First-principles data

[HSE06] rhombohedral BaMgTe₂ in #160: calculated band gap Eg = 2.12 eV
[PBEsol] TiCr2 in Fd-3m: volume = 13.0 Å3/atom [experiment: TiCr2 (P63/mmc): volume 14.05 Å³/atom (diffraction)]
[PET-OMat-S (machine-learned potential)] orthorhombic CoFeMn₂ in #25, pressurized to 4 GPa: volume = 10.2 Å3/atom
[HSE06] rhombohedral CoGeNiSi₃ in #160, -0.8% strain applied along the [0001] axis: volume = 13.0 Å3/atom
[LDA] HfWS2Te2 in P-6m2: heat of formation = -0.81 eV per atom
[BEEF-vdW] triclinic O₃SiZn in #2 (remark: without LO-TO splitting): highest-frequency Γ mode without LO–TO splitting = 927 1/cm
[SOGGA] tetragonal CoNiZn₂ in #123: volume = 11.3 Å3/atom
[RPA@PBEsol] PtCo3 in Pm-3m (remark: doubtful: it includes the strain energy of another functional's geometry): heat of formation = -0.12 eV per atom